Calculated properties

Compound, Symmetry, System, Functional, Remark, Result, experiment
MoCrNb, No. 156, -, PBEsol, -, crystal density 9.080 g/cm^3; average nearest-neighbor distance ⟨d_NN⟩ 2.653 Å; lattice parameter a 4.331 Å; c-axis length 2.712 Å; average distance from the Cr site to its 8 nearest neighbors 2.670 Å, -
SOD-MgO, -, -, PBE, -, crystal density 2.254 g/cm^3; average nearest-neighbor distance ⟨d_NN⟩ 1.989 Å; lattice parameter a 5.627 Å; min. NN distance for Mg 1.989 Å, "MgO (periclase, Fm-3m): density = 3.6 g/cm³ (specific gravity)"
SnPtMgLi, No. 216, -, PBEsol, -, crystal density 8.680 g/cm^3; average nearest-neighbor distance ⟨d_NN⟩ 2.778 Å; lattice parameter a 6.415 Å; average distance from the Pt site to its 8 nearest neighbors 2.778 Å, a = 6.397 Å (diffraction)
PdMoGe, No. 129, -, r2SCAN, -, crystal density 9.583 g/cm^3; average nearest-neighbor distance ⟨d_NN⟩ 2.587 Å; lattice parameter a 3.777 Å; c-axis length 6.681 Å; average distance from the Mo site to its 12 nearest neighbors 2.757 Å, -
NaLi7O4, R-3m, -, PBE, -, crystal density 1.438 g/cm^3; average nearest-neighbor distance ⟨d_NN⟩ 1.840 Å; lattice parameter a 5.962 Å; c-axis length 15.25 Å; average distance from the Na site to its 2 nearest neighbors 2.161 Å, -
AlB3P4, No. 187, -, PBE+D3(BJ), -, crystal density 2.156 g/cm^3; average nearest-neighbor distance ⟨d_NN⟩ 1.983 Å; lattice parameter a 3.434 Å; c-axis length 13.82 Å; average distance from the P site to its 3 nearest neighbors 1.983 Å, -
face-centered cubic Co, -, -, r2SCAN, -, crystal density 9.055 g/cm^3; average nearest-neighbor distance ⟨d_NN⟩ 2.482 Å; lattice parameter a 3.510 Å; average distance from the Co site to its 12 nearest neighbors 2.482 Å, "density = 8.8 g/cm³ (fcc, 298 K), a = 3.554 Å (fcc, X-ray diffraction)"
Ti4FeMnO8, No. 216, -2% (001) biaxial strain, PBEsol, -, crystal density 4.828 g/cm^3; average nearest-neighbor distance ⟨d_NN⟩ 1.972 Å; d_min(Ti–first shell) 2.021 Å; longest Ti–neighbour distance in the first coordination sphere 2.038 Å; out-of-plane strain ε_⊥ for the (001) orientation 2.768 %, -
zinc-blende AlP, F-43m, -0.8% biaxial strain in the (110) plane, PBE, -, crystal density 2.332 g/cm^3; average nearest-neighbor distance ⟨d_NN⟩ 2.371 Å; d_min(Al–first shell) 2.371 Å; longest Al–neighbour distance in the first coordination sphere 2.380 Å; out-of-plane strain ε_⊥ for the (110) orientation 0.504 %, "unstrained AlP (zincblende, F-43m): density = 2.42 g/cm³ (298 K)"
antiperovskite SnSr3O, No. 221, -2% strain applied along the [110] axis, PBE, -, crystal density 4.812 g/cm^3; average nearest-neighbor distance ⟨d_NN⟩ 2.779 Å; d_min(Sr–first shell) 2.567 Å; longest Sr–neighbour distance in the first coordination sphere 2.604 Å; mean lateral strain ε_lat 0.379 %, "unstrained SnSr3O (perovskite type, Pm-3m): density = 4.78 g/cm³"
Ba3CaTa2O9, P63/mmc, -, r2SCAN, -, crystal density 6.780 g/cm^3; average nearest-neighbor distance ⟨d_NN⟩ 2.167 Å; lattice parameter a 6.006 Å; c-axis length 15.02 Å; average distance from the Ca site to its 6 nearest neighbors 2.277 Å, -
YScO3, No. 167, -, PBE, -, crystal density 4.216 g/cm^3; average nearest-neighbor distance ⟨d_NN⟩ 2.030 Å; lattice parameter a 5.746 Å; c-axis length 15.03 Å; average distance from the Y site to its 6 nearest neighbors 2.266 Å, "YScO3 (perovskite, Pnma): density = 4.931 g/cm³ (from unit-cell volume)"
PtWSe2Te2, No. 156, -, rev-vdW-DF2, -, crystal density 9.077 g/cm^3; average nearest-neighbor distance ⟨d_NN⟩ 2.613 Å; lattice parameter a 3.694 Å; average distance from the W site to its 6 nearest neighbors 2.685 Å, -
InScO3, No. 8, -, r2SCAN, -, crystal density 5.478 g/cm^3; average nearest-neighbor distance ⟨d_NN⟩ 2.061 Å; lattice parameter a 12.00 Å; cell parameter along the b axis 3.217 Å; c-axis length 6.824 Å; lattice angle β of the conventional cell 107.0 °, -
Ta3S4, No. 176, -, PBE, -, crystal density 8.233 g/cm^3; average nearest-neighbor distance ⟨d_NN⟩ 2.486 Å; lattice parameter a 9.677 Å; c-axis length 3.338 Å; average distance from the Ta site to its 8 nearest neighbors 2.619 Å, -
VNbCrN3, No. 190, -, PBE, -, crystal density 6.488 g/cm^3; average nearest-neighbor distance ⟨d_NN⟩ 1.950 Å; lattice parameter a 5.009 Å; c-axis length 5.604 Å, -
GaCrS2Cl2, No. 25, -, rev-vdW-DF2, -, crystal density 3.507 g/cm^3; average nearest-neighbor distance ⟨d_NN⟩ 2.389 Å; lattice parameter a 3.448 Å; cell parameter along the b axis 4.840 Å; c-axis length 7.285 Å; average distance from the Cl site to its 2 nearest neighbors 2.385 Å, -
BiTaK2O6, No. 123, -, PBE, -, crystal density 6.622 g/cm^3; average nearest-neighbor distance ⟨d_NN⟩ 2.201 Å; lattice parameter a 4.131 Å; c-axis length 8.291 Å; average distance from the Bi site to its 6 nearest neighbors 2.103 Å, -
Al2GaBP4, No. 156, -, PBEsol, -, crystal density 2.961 g/cm^3; average nearest-neighbor distance ⟨d_NN⟩ 2.213 Å; lattice parameter a 3.682 Å; c-axis length 12.34 Å; mean distance between the P site and its first-shell neighbors 2.271 Å, -
Mg3S2Se, P3m1, -, PBEsol, -, crystal density 2.526 g/cm^3; average nearest-neighbor distance ⟨d_NN⟩ 2.465 Å; lattice parameter a 4.088 Å; c-axis length 19.63 Å; average distance from the Mg site to its 4 nearest neighbors 2.488 Å, -
CdCs3Br5, No. 140, -, r2SCAN, -, crystal density 4.071 g/cm^3; average nearest-neighbor distance ⟨d_NN⟩ 3.085 Å; lattice parameter a 9.635 Å; c-axis length 16.01 Å; average distance from the Cd site to its 4 nearest neighbors 2.603 Å, "a = 9.563, c = 15.862 Å (diffraction)"
AuCu2, Fd-3m, -, PBEsol, -, crystal density 13.56 g/cm^3; average nearest-neighbor distance ⟨d_NN⟩ 2.551 Å; lattice parameter a 6.822 Å; average distance from the Au site to its 16 nearest neighbors 2.860 Å, -
TaWCr2N2, P4mm, -, PBE, doubtful, crystal density 12.50 g/cm^3; average nearest-neighbor distance ⟨d_NN⟩ 2.082 Å; lattice parameter a 2.997 Å; c-axis length 7.347 Å; average distance from the Ta site to its 5 nearest neighbors 2.183 Å, -
TiPbO3, No. 160, -, PBE, -, crystal density 7.783 g/cm^3; average nearest-neighbor distance ⟨d_NN⟩ 1.997 Å; lattice parameter a 5.640 Å; c-axis length 7.041 Å; average distance from the Pb site to its 12 nearest neighbors 2.859 Å, TiPbO3 (P4mm): density = 7.9 g/cm³ (single crystal)
Sn4GeS2Se8, No. 156, -, rev-vdW-DF2, -, crystal density 5.540 g/cm^3; average nearest-neighbor distance ⟨d_NN⟩ 2.684 Å; lattice parameter a 3.790 Å; c-axis length 29.96 Å; average distance from the Ge site to its 6 nearest neighbors 2.594 Å, -
epsilon-CoSi, -, +0.5% (001) biaxial strain, PBE, -, crystal density 6.612 g/cm^3; average nearest-neighbor distance ⟨d_NN⟩ 2.319 Å; d_min(Co–first shell) 2.319 Å; longest Co–neighbour distance in the first coordination sphere 2.734 Å; out-of-plane strain ε_⊥ for the (001) orientation -0.387 %, "unstrained CoSi (B20, P213): density = 6.5 g/cm³"
HgSnS2, No. 99, -, rev-vdW-DF2, -, crystal density 6.454 g/cm^3; average nearest-neighbor distance ⟨d_NN⟩ 2.642 Å; lattice parameter a 5.122 Å; c-axis length 3.759 Å; average distance from the Hg site to its 4 nearest neighbors 2.568 Å, -
NiZnNI, R3m, -, PBE, -, crystal density 6.186 g/cm^3; average nearest-neighbor distance ⟨d_NN⟩ 2.284 Å; lattice parameter a 3.469 Å; c-axis length 20.48 Å; average distance from the Ni site to its 3 nearest neighbors 2.398 Å, -
WGeSiO6, No. 3, -, PBE, -, crystal density 4.267 g/cm^3; average nearest-neighbor distance ⟨d_NN⟩ 1.705 Å; lattice parameter a 4.687 Å; cell parameter along the b axis 6.454 Å; c-axis length 5.338 Å; lattice angle β of the conventional cell 113.5 °, -
Cs3SbAsBr9, No. 156, -, PBE, -, crystal density 3.987 g/cm^3; average nearest-neighbor distance ⟨d_NN⟩ 2.963 Å; lattice parameter a 8.036 Å; c-axis length 9.791 Å; mean distance between the Br site and its first-shell neighbors 2.773 Å, -
ZrC, No. 186, -, PBEsol, -, crystal density 5.863 g/cm^3; average nearest-neighbor distance ⟨d_NN⟩ 2.182 Å; lattice parameter a 3.780 Å; c-axis length 9.451 Å; average distance from the Zr site to its 4 nearest neighbors 2.241 Å, "ZrC (face-centred cubic, Fm-3m): density = 6.66 g/cm³ (theoretical (full) density)"
ZrAl2CaO6, No. 44, -, PBEsol, -, crystal density 4.711 g/cm^3; average nearest-neighbor distance ⟨d_NN⟩ 1.936 Å; lattice parameter a 5.202 Å; cell parameter along the b axis 7.399 Å; c-axis length 5.151 Å; average distance from the Ca site to its 12 nearest neighbors 2.632 Å, -